Computed values

Compound, Space group, Case, Method, Remark, Result, experimental value
CuRu2Nb3, No. 123, -, TPSS, -, calculated E_g 0.00 eV, -
tantalum arsenide (TaAs), No. 160, -, PBEsol, -, cell volume per atom 17.2 Å³ per atom, -
TiPbF6, No. 225, -1.5% uniaxial strain along [001], r2SCAN, -, volumetric mass density 3.837 g/cc; mean nearest-neighbour distance 1.934 Å; d_min(F–first shell) 1.863 Å; maximum distance from F to its first-shell neighbors 1.872 Å; mean ε_trans 0.146 %, -
AlBiO3, C2/m, +2% biaxial strain in the (001) plane, r2SCAN+D4, -, cell volume per atom 12.3 Å³ per atom, -
NiIrMo2, No. 47, -, MACE-MPA-0 (machine-learned potential), -, lowest optical-branch frequency at the BZ center (negative for an imaginary mode) 98.51 cm-1, -
RhTi3, No. 225, -, PBEsol, not the ground state, net spin moment 0.13 Bohr magnetons per atom, -
NaCaScF6, P3, -, vdW-DF-cx, -, calculated E_g 6.33 eV, -
Al3GaN3P, No. 8, -3% biaxial strain in the (010) plane, PBEsol, -, E(ε) − E(0) 19.27 meV atom⁻¹; mean biaxial stress (tension positive) -8.121 GPa, -
RhLa2Te, No. 166, -, PBEsol+SOC, -, DOS within ~0.2 eV of E_F 0.626 states/eV per atom, -
Sc3Sb2S, No. 71, on the lattice of Sc3As2S, HSE06, -, calculated E_g 0.00 eV, -
AlGa2BSb4, No. 111, -, r2SCAN, -, formation energy from the elements 0.01 eV/atom, -
Zn5Se2Te3, No. 119, -, PBEsol, -, hole conductivity effective mass (directional harmonic mean) 0.190 m0; polycrystalline shear modulus in the Voigt-Reuss-Hill approximation 25.57 GPa; E_Hill 66.47 GPa; single-crystal elastic constant C11 96.40 GPa; single-crystal elastic constant C12 26.19 GPa, -
InRhCuHf, No. 216, -, r2SCAN, -, bulk resistivity at room temperature 37.7 uOhm cm, -
C11b PdTi2, -, -, LDA, -, cell volume per atom 15.1 Å³ per atom, volume = 16.00 Å³/atom (diffraction)
Ga3AlN2P2, Cm, -, AM05, -, cell volume per atom 15.4 Å³ per atom, -
SnPb2S3, No. 11, -, HSE06, -, "calculated direct gap E_g,dir 0.253 eV", -
Nb2Hf, No. 63, -, HISS, -, cell volume per atom 19.5 Å³ per atom, -
Ta2NbAl9, Fmmm, -, r2SCAN, doubtful, bulk resistivity at room temperature 24.7 uOhm cm, -
Zr2Co2Ag, Immm, -1.5% biaxial strain in the (001) plane, HSE06, doubtful: it relaxed to a cell whose proportions differ from the given one's by over 8%, cell volume per atom 17.4 Å³ per atom, -
LiRbBr2, No. 129, -, r2SCAN, -, cell volume per atom 30.9 Å³ per atom, LiRbBr2 (Cmcm): volume = 31.56 Å³/atom (diffraction)
Sr2AlAsO6, Fm-3m, -1% uniaxial strain along [111], PBEsol, -, E(ε) − E(0) 1.381 meV atom⁻¹; tension-positive uniaxial stress -3.770 GPa, -
Al2In2PSb3, No. 160, on the lattice of In2Ga2PSb3, LDA, -, calculated E_g 0.00 eV, -
MgBaO2, No. 152, -, r2SCAN+D3(BJ), without LO-TO splitting, top zone-centre optical mode 647 cm-1, -
RuLaSi3, No. 42, -, PBEsol, -, DOS within ~0.4 eV of E_F 0.383 states/eV per atom; max. Γ phonon freq. (computed cell) 408.7 cm-1, -
BaCaTe2, R3m, -, AK13, -, "calculated direct gap E_g,dir 3.241 eV", -
SrGe4O9, C2, on the lattice of CaGe4O9, PBEsol, -, static dielectric constant ε_0 13.5, -
Zn2TiSb, No. 119, on the lattice of ZrZn2Sb, OFR2, -, DOS within ~0.2 eV of E_F 0.528 states/eV per atom; mean Fermi velocity ⟨v_F⟩ 3.745 10⁵ m/s, -
L12 CuAu3, -, +2% biaxial strain in the (110) plane, HISS, -, cell volume per atom 16.6 Å³ per atom, unstrained CuAu3 (Pm-3m): volume = 15.76 Å³/atom (diffraction)
Bi2Ba4O, No. 107, on the lattice of Sr4Bi2O, HSE12, -, "calculated direct gap E_g,dir 0.940 eV", -
In6P2As3Sb, Pmm2, -, PET-OMAD-S+D3(BJ) (machine-learned potential), -, bulk modulus 59 GPa, -
FeVNb, No. 74, -1.2% biaxial strain in the (010) plane, PBEsol, -, cell volume per atom 13.3 Å³ per atom, -
Hf3Te, No. 221, -, MS0, -, cell volume per atom 20.8 Å³ per atom, -